Computed values

crystal & symmetry & case & observed & functional & remark & result \\
\hline
trigonal Be1 Cd3 Mg2 Te6 & P3m1 & -1% equibiaxial strain in (0001) & - & mBJ & - & hole mass (harmonic mean over directions) 0.431 m_e \\
monoclinic Ba2 O8 Ru3 & C2/m & -3.6% equibiaxial strain in (001) & - & MACE-MPA-0 (machine-learned potential) & - & volume 15.0 Å³ per atom \\
ScInAl2N4 & P3m1 & - & - & PET-OMat-S (machine-learned potential) & - & volume 12.9 Å³ per atom \\
monoclinic C$_5$H$_{10}$N$_2$O$_6$ & P2$_1$ & external pressure of 8 GPa & - & rVV10 & doubtful: the cell isn't fully relaxed; without LO-TO splitting & top optical phonon 3548 cm⁻¹ \\
tetragonal Mg1 S3 Zn2 & I-4m2 & - & - & PBEsol & - & lattice constant a 3.848 Å; lattice constant c 16.44 Å; density 3.428 g/cm³; mean distance to the nearest neighbour 2.347 Å \\
triclinic C2 F6 Hg2 O6 S2 & P-1 & external pressure of 6 GPa & - & HSE06+D3(BJ) & without LO-TO splitting & top optical phonon 1310 cm⁻¹ \\
orthorhombic Ag3 Bi1 Se4 & Pmn2$_1$ & - & - & r2SCAN & - & energy of formation -0.10 eV per atom \\
monoclinic Br1 Se2 & C2/m & - & - & rev-vdW-DF2 & - & mean distance from the Br site to its 2 nearest neighbours 2.756 Å \\
tetragonal Al1 Ni4 Sc2 Si3 & P-4m2 & at the lattice parameters of Y$_2$Ni$_4$AlSi$_3$ & - & PBEsol & - & density of states within about 0.2 eV of the Fermi level 0.577 states/eV per atom \\
orthorhombic Ag1 Cu6 Ni1 & Pmm2 & - & - & PBEsol & - & volume 11.9 Å³ per atom \\
monoclinic Hg3 S1 Te2 & C2 & C2 atomic arrangement with 48% mixed pairs & - & r²SCANh & doubtful: it includes the strain energy of another functional's geometry & energy relative to the C2 order with 38% unlike pairs 7.137 meV/atom \\
tetragonal Cu1 In3 P2 Te2 & P-4m2 & - & - & LDA & - & lowest optical phonon at the zone centre (negative if imaginary) 41.44 cm⁻¹ \\
orthorhombic Br2 O1 V1 & Immm & in the ferromagnetic phase & - & LDA & - & density of states within about 0.4 eV of the Fermi level 0.398 states/eV per atom; spin polarisation near the Fermi level 94.29 %; largest spin moment on one atom 1.111 μB \\
rhombohedral Al1 Cd2 In3 O8 & R-3m & - & - & HSE06 & - & calculated smallest direct gap 2.743 eV \\
monoclinic Fe2 Ge4 La3 & C2/m & - & - & MACE-MPA-0 (machine-learned potential) & - & shear modulus (Hill average) 36.10 GPa; Young's modulus (Hill average) 91.70 GPa; Poisson's ratio (Hill average) 0.270; longitudinal speed of sound in a polycrystal 4.061 km/s; transverse speed of sound in a polycrystal 2.279 km/s; elastic Debye temperature 270.5 K \\
NiAs-type MgTe & - & +4.5% biaxial strain in (0001), no Poisson relaxation & unstrained MgTe (F-43m): band gap 3.5 eV (quoted in the Experimental column of Table 1) & LDA (VWN) & - & calculated smallest direct gap 0.887 eV \\